Calculated properties

According to GLLB-SC, hexagonal ZnMg2BN3 [#194] (-0.75% biaxial strain in the (0001) plane) has a hole effective mass (harmonic mean over directions) of 0.475 mₑ. At the vdW-DF3-opt2 level, tetragonal ZnIr4Ca2Si3 [#115] (remark: doubtful: it includes the strain energy of another functional's geometry) shows a formation energy of -0.80 eV/atom. According to PBEsol, cubic HgBaKSb [#216] has an absorption edge at α = 10 μm⁻¹ of 1.087 eV, a power reflection coefficient at 589 nm of 60.45 %, a real part of the complex refractive index at 589 nm of 3.303 and a real part of the complex refractive index at 193 nm of 0.649. According to r2SCAN, V3In2 [R-3m] (at 2 GPa) has a DOS within ~0.2 eV of E_F of 0.758 states/eV per atom. At the PET-MAD-S 1.6 (machine-learned potential) level, Cu4ZnSn [C2/m] (remark: doubtful: it relaxed to a cell whose proportions differ from the given one's by over 8%) shows a volume per atom of 13.7 A^3/atom. According to LDA, H2CdF4 [C2/m] (at 5 GPa) has a theoretical energy band gap of 4.69 eV. At the SCAN level, monoclinic HfSr2SbO6 [#14] shows a DOS within ~0.4 eV of E_F of 0.194 states/eV per atom. According to r2SCAN+rVV10, tetragonal Al5CoPt4 [#123] has a formation energy of -0.89 eV/atom. At the GW (G0W0@r2SCAN) level, triclinic C28H12F4N4O2S2 [#2] (at 4 GPa) shows a theoretical energy band gap of 1.18 eV. At the WC level, cubic potassium hexafluoroantimonate [#225] (+1.5% uniaxial strain along [001]) shows a theoretical energy band gap of 5.46 eV. According to r2SCAN, orthorhombic barium titanate (+4.5% shear strain between [010] and [100]) has a strain-induced change in total energy of 10.20 meV atom⁻¹ and a shear stress of 5.577 GPa. According to MS1, Ni9ZnGa2 [P4/mmm] has a magnetization M of 0.29 μB/atom. At the OFR2 level, monoclinic Sc2P2Se3Te3 [#6] (at 4 GPa) shows a volume per atom of 22.7 A^3/atom. At the HSE06 level, NdBiO2Te [P21/m] shows a magnetization M of 0.60 μB/atom. At the GW (G0W0@PBEsol) level, CsCl-type indium monoselenide shows a theoretical energy band gap of 0.00 eV. Measurements on InSe (phase not stated) find a band gap of 1.2 eV (approximate). According to HSE06, MgCd3Zn2S6 [P3m1] (-3% biaxial strain in the (11-20) plane) has a theoretical direct band gap of 2.534 eV, a hole effective mass (harmonic mean over directions) of 0.610 mₑ, a strain-induced change in total energy of 12.68 meV atom⁻¹ and a mean in-plane normal stress in the tension-positive convention of -2.681 GPa. At the N12 level, rhombohedral Ga7P2N2Sb3 [#160] shows a DOS within ~0.4 eV of E_F of 0.124 states/eV per atom. At the vdW-DF3-opt2 level, triclinic C14H10B2Cl4O4 [#2] shows a theoretical energy band gap of 2.52 eV. At the HSE06 level, tetragonal ZnSr3 [#123] (+2% biaxial strain in the (001) plane) shows a DOS within ~0.2 eV of E_F of 0.640 states/eV per atom and a mean Fermi speed of 5.304 10⁵ m/s. According to PET-MAD-S 1.6 (machine-learned potential), ZrW2C2 [Immm] has a G_VRH of 114.0 GPa, a polycrystalline Young's modulus (Hill) of 294.3 GPa, a Poisson's ratio (Hill) of 0.291, a polycrystalline longitudinal elastic wave velocity v_l of 5.571 km s⁻¹, a polycrystalline shear wave velocity of 3.025 km s⁻¹ and a Debye temperature derived from elastic moduli of 428.8 K. At the SevenNet-0 (machine-learned potential) level, rhombohedral Pb7S3SeTe3 [#160] (-3% biaxial strain in the (10-10) plane) shows a strain-induced change in total energy of 10.09 meV atom⁻¹ and a mean in-plane normal stress in the tension-positive convention of -1.778 GPa. At the HSE06 level, c-boron nitride (+2.4% shear strain between [110] and [001]) shows a theoretical direct band gap of 10.20 eV, a median photon energy hν for optical transitions of 14.39 eV, a strain-induced change in total energy of 5.043 meV atom⁻¹ and a shear stress of 11.58 GPa. As measured, BN (hexagonal (layered), P63/mmc) has a smallest direct gap of 6.42 eV (film, 300 K, photocurrent excitation spectroscopy). At the HSE06 level, tetragonal Fe5ZrSc4 [#123] (at 4 GPa) (remark: doubtful) shows a magnetization M of 0.87 μB/atom. According to r2SCAN, monoclinic SnZrS2Se2 [#8] (+3% biaxial strain in the (010) plane, other dimensions held) has a mean NN distance of 2.610 Å, a distance from tin to the closest atom in its first coordination shell of 2.612 Å and a longest Sn–X distance (X = first-shell neighbor) of 2.774 Å. According to vdW-DF2, tetragonal IrTa4 [#87] has a theoretical energy band gap of 0.00 eV. At the HSEsol level, monoclinic Al2WTi2 [#12] shows a theoretical energy band gap of 0.00 eV. According to PET-OMat-S (machine-learned potential), orthorhombic CuLa3 [#63] has a G_VRH of 16.53 GPa, a polycrystalline Young's modulus (Hill) of 42.42 GPa, a Poisson's ratio (Hill) of 0.283, a polycrystalline longitudinal elastic wave velocity v_l of 2.892 km s⁻¹, a polycrystalline shear wave velocity of 1.591 km s⁻¹ and a Debye temperature derived from elastic moduli of 168.9 K. At the r2SCAN level, NbIrSi [Pnma] shows a Debye temperature derived from elastic moduli of 457.2 K. At the r2SCAN0 level, monoclinic SnGeSTe [#6] (+1.5% uniaxial strain along [010]) shows a theoretical energy band gap of 1.60 eV. At the PBEsol+D3(BJ) level, tetragonal Li5PSe [#123] (remark: doubtful) shows a hole effective mass (harmonic mean over directions) of 0.427 mₑ. According to PBEsol, tetragonal Cr3WTi2 [#123] has a c13 of 116.6 GPa, a c33 of 274.1 GPa, a c44 of 52.50 GPa, a maximum atom-resolved spin moment of 0.731 Bohr magnetons, a Poisson's ratio (Hill) of 0.333 and a polycrystalline longitudinal elastic wave velocity v_l of 5.575 km s⁻¹. At the PBEsol+D3(BJ) level, Ga2AlP3 [Cm] (+2% biaxial strain in the (010) plane) shows an electron band mass of 0.28 mₑ.